Simulation summary

Compound	Space group	Case	measured	Functional	Remark	Result
Si3GeSn2	P3m1	Bi substituting for Sn (site 1 of 2), 12.5% Bi	-	DFT (PBEsol)	-	lattice parameter along the a axis 4.147 angstrom; c-axis lattice parameter 10.19 angstrom; mean distance between the dopant and its 4 nearest neighbours 2.757 angstrom; relative change in mean atomic volume 1.250 %
germanium	-	(111) face, 6.7 Å film with H-terminated surfaces	-	HSE06 hybrid DFT	-	electron affinity (EA) 3.78 eV
Ni5Pt3GeSi7	Pm	-	-	DFT (PBE)	-	volume per atom 13.7 Å3/atom
titanium(IV) oxide	Pnma, No. 62	(001) face, 4.5 Å thick	TiO2 (P42/mnm): ionisation energy = 7.36 eV (single crystal, (001) face, photoelectron spectroscopy)	r2SCAN meta-GGA	-	ionisation energy 6.69 eV
ordered Zr0.5Ti0.5H	Pmmm, No. 47	neutral zirconium vacancy (VZr), 32-atom host supercell	-	r2SCAN+D3(BJ)	-	electronic density of states near the Fermi level (within about 0.4 eV) 0.554 states/eV per atom
In2NSb	R3m	(11-20) surface, 5.8 Å film	-	r2SCAN meta-GGA	-	electronic density of states near the Fermi level (within about 0.2 eV) 0.171 states/eV per atom
GeSb2SeTe3	R3m, No. 160	2D sheet, thickness 1 layer	-	DFT-LDA	doubtful	ionisation energy 4.93 eV
2H-tungsten(IV) selenide	P63/mmc, No. 194	neutral tungsten vacancy (VW), 24-atom host supercell	-	AM05	doubtful: the moment doesn't fit the electron count, so bands are partly filled on this k-mesh	net spin magnetization integrated over the cell 0.751 μ_B; largest on-site spin moment 0.079 μ_B